First-principles data

## B1 ZnO(001) slab, 8.5 Å slab
PBEsol results
E_vac − E_CBM: 4.44 eV
experiment: ZnO (phase not stated): electron affinity = 4.1 eV (from conduction band level)

## HfSiC2(11-20) slab (P6_3mc), 6.6 Å slab
LDA results
ionisation energy: 3.76 eV

## intermetallic Co6Pd (C2/m)
MACE-MPA-0 (machine-learned potential) results
minimum optical phonon frequency ω_min at the Γ point (imaginary modes negative): 112.1 cm^-1

## ordered Mg0.25Cd0.75O(010) slab (Amm2), 8.7 Å slab
PBE results
remark: doubtful: the gap is so narrow that the bands may be crossed or inverted
calculated direct gap E_g,dir: 0.030 eV

## CsCl-type HfRu(110) slab, 6.8 Å slab
revPBE results
calculated bandgap energy: 0.00 eV

## NiAs-type ZrTe (P6_3/mmc), zirconium-site hafnium, 1-in-18 replacement
PET-OMat-S (machine-learned potential) results
substitution energy E_sub: 0.54 eV

## cubic GaP
PBEsol results
average volume per atom: 20.1 Å³ per atom
experiment: volume = 20.24 Å³/atom (diffraction)

## ZnIn2GeO6 (R-3), neutral In-on-Ge antisite, 40-atom cell, from the pure elements
PBE results
E_form: 2.59 eV

## LiAsSe2(110) slab (C2/m), 16.2 Å slab
PBE results
remark: doubtful: it includes the strain energy of another functional's geometry
E_surf: 0.07 J m⁻²

## wurtzite InAs (P63mc), (11-20) surface, 4.4 Å film
PBE results
E_surf: 0.34 J m⁻²
experiment: InAs (F-43m): surface energy = 0.43 J/m² (single crystal, (110) face, indentation)

## 4H-SiC
PBE results
lattice constant a: 3.100 Å
unit-cell edge length c: 10.15 Å
experiment: a = 3.08 Å (4H, may contain about 1 at% Al, X-ray diffraction)

## Be3Y2As4 (beryllium yttrium arsenide) (P-6m2)
MACE-MPA-0 (machine-learned potential) results
average volume per atom: 22.0 Å³ per atom

## chalcopyrite BeSiAs2(110) slab (I-42d), 11.3 Å slab
HSE06@PBE results
calculated direct gap E_g,dir: 1.738 eV

## In5Ga3P4Sb4 (Pm)
MACE-MPA-0 (machine-learned potential) results
isotropic aggregate V_P: 4.099 km/s
polycrystalline transverse sound velocity: 2.149 km/s
Debye characteristic temperature from elastic data: 233.4 K

## ZrO2 (Pca21), (100) surface, 5.3 Å film
PBEsol results
E_vac − E_CBM: 3.60 eV
experiment: ZrO2 (phase not stated): electron affinity = 2.4 eV

## ullmannite-type PdSbSe, neutral palladium on the selenium site, 24-atom cell, chemical potentials of the pure elements
r2SCAN results
remark: doubtful: it includes the strain energy of another functional's geometry
E_form: 1.18 eV

## intermetallic CoCu2(001) slab (I4/mmm), 11.2 Å slab
RPBE results
DOS within ~0.2 eV of E_F: 0.899 states/eV per atom
spin polarization near the Fermi level: -62.47 %
largest atomic spin magnetic moment: 1.688 μB

## YSc2N3 (yttrium scandium nitride) (Pmmm), yttrium-site titanium, 1-in-4 replacement
PBEsol results
lattice constant a: 3.209 Å
lattice parameter b: 4.552 Å
unit-cell edge length c: 9.637 Å
average distance from the dopant site to its 6 nearest neighbors: 2.159 Å
ΔV/V (per-atom volumes): -4.160 %

## HfZr2TiN4 (P4/mmm), W substituting for Zr, 25% W
r2SCAN results
DOS within ~0.4 eV of E_F: 0.353 states/eV per atom

## alpha-NaVO3(001) slab, 11.1 Å slab
PBEsol results
E_surf: 0.45 J m⁻²

## intermetallic Li5In4 (P-3m1)
PBEsol results
DOS within ~0.4 eV of E_F: 0.175 states/eV per atom

## intermetallic ZnIn2(101) slab (I4/mcm), 6.5 Å slab
LDA results
WF: 4.30 eV

## Al3NPSb(010) slab (Cm), 5.4 Å slab
r2SCAN results
E_vac − E_CBM: 4.53 eV

## roquesite (CuInS2), (110) surface plane, 5.9 Å slab
WC results
ionisation energy: 5.28 eV
experiment: CuInS2 (I-42d): ionisation energy = 5.05 eV